Calculated properties

Conduction electrons in calcium bismuth oxide CaBiO3 [P2_1/c, no. 14] was studied in r²SCAN+SOC (remark: The undoped crystal's own electrons and holes change the coefficient by 10 μV/K or more up to 10¹⁸ per cm³ at 900 K, and the second set's often at heavier doping and lower temperature too. Those values hang on the gap, and on giving electrons and holes the same relaxation time. r2SCAN usually makes a gap too narrow. HSE06 gives these bands a gap of 1.44 eV), where its maximum PF/τ at 300 K equals 7.8 ×10¹⁰ W/(m K² s), its maximum PF/τ at 600 K equals 26 ×10¹⁰ W/(m K² s) and its maximum PF/τ at 900 K equals 46 ×10¹⁰ W/(m K² s).

Within r2SCAN, the sodium lead oxide Na6PbO5 [I4mm, no. 107] (remark: signs depend on the cell's orientation) is found to have a frequency-doubling coefficient d33 of 4.37 pm/V and a frequency-doubling coefficient d31 of 1.55 pm/V.

Within HSE06+SOC, conduction electrons in lead selenide [P6_3mc, no. 186] is found to have a thermoelectric power at 600 K and a carrier density of 1e+18 cm⁻³ of -41 uV/K, a thermoelectric power at 600 K and a carrier density of 1e+19 cm⁻³ of -192 uV/K, a thermoelectric power at 600 K and a carrier density of 1e+20 cm⁻³ of -158 uV/K and a thermoelectric power at 600 K and a carrier density of 1e+21 cm⁻³ of -51 uV/K.

ordered In0.125Ga0.875As [F-43m, no. 216] was studied in r2SCAN, where its Ga rms vibrational amplitude per axis at 0 K equals 4.3 pm, its Ga rms vibrational amplitude per axis at 300 K equals 9.3 pm, its As rms vibrational amplitude per axis at 0 K equals 4.0 pm, its As rms vibrational amplitude per axis at 300 K equals 8.6 pm, its In rms vibrational amplitude per axis at 0 K equals 4.0 pm and its In rms vibrational amplitude per axis at 300 K equals 9.8 pm.

the palladium indium arsenide Pd5InAs [P4/mmm, no. 123] was studied in r2SCAN, where its resistivity ρ at 300 K equals 13 μΩ·cm.

Within r²SCAN+rVV10 and r²SCAN, Zn(H2PO2)2 [Pmma] is found to have a wavenumber of the most intense infrared band of 1115 cm-1, an integrated intensity of the strongest infrared absorption band of 923 km/mol, a total infrared absorption intensity of 4426 km/mol and a highest polar LO phonon frequency of 2459 cm-1.

Within HSE06+SOC, Sr2GaGeP [P21/m] is found to have a Seebeck coefficient along the maximum-conductivity direction at zero doping and T = 300 K of 397 uV/K, a Seebeck coefficient along the maximum-conductivity direction at zero doping and T = 600 K of 214 uV/K, a Seebeck coefficient along the maximum-conductivity direction at zero doping and T = 900 K of 149 uV/K, an undoped Seebeck coefficient along the second-best conducting direction at 300 K of -376 uV/K, an undoped Seebeck coefficient along the second-best conducting direction at 600 K of -219 uV/K and an undoped Seebeck coefficient along the second-best conducting direction at 900 K of -150 uV/K.

Within r2SCAN, ZnAl2GeN4 [I-42m] is found to have an average static dielectric constant of 8.8, a mean energy ⟨ħω⟩ of the polar phonon modes of 99 meV and a mean phonon frequency of 59 meV.

Within r2SCAN, double perovskite Ca2MgTeO6 is found to have a one-dimensional rms displacement of Ca atoms at 298 K of 0.080 angstrom, a one-dimensional rms displacement of Mg atoms at 298 K of 0.070 angstrom, a one-dimensional rms displacement of Te atoms at 298 K of 0.052 angstrom and a one-dimensional rms displacement of O atoms at 298 K of 0.080 angstrom.

the manganese tin selenide MnSnSe4 [P2/m, no. 10] (300 K) was studied in r²SCAN+rVV10 (remark: metallic, and in good metals electrons carry most of the heat; the lattice part leaves out scattering by electrons, so may be too high), where its grain-interior phonon thermal conductivity parallel to a at 100 nm grain size equals 6.5 W/(m K), its lattice contribution to the thermal conductivity along b within one grain of size 100 nm equals 8.2 W/(m K) and its intragrain lattice thermal conductivity along c for a grain size of 100 nm equals 1.3 W/(m K).

NbAs [P-6m2] was studied in r2SCAN, where its resistivity ρ at 300 K equals 26 μΩ·cm. In the lab, NbAs (I41md) shows a resistivity of 281 μΩ cm (polycrystal, 300 K, four-probe).

Conduction electrons in magnesium aluminum tantalum nitride Mg2AlTaN4 [Pmn2_1, no. 31] was studied in HSE06+SOC, where its thermoelectric power at 600 K and a carrier density of 1e+18 cm⁻³ equals -604 uV/K, its thermoelectric power at 600 K and a carrier density of 1e+19 cm⁻³ equals -407 uV/K, its thermoelectric power at 600 K and a carrier density of 1e+20 cm⁻³ equals -225 uV/K and its thermoelectric power at 600 K and a carrier density of 1e+21 cm⁻³ equals -94 uV/K.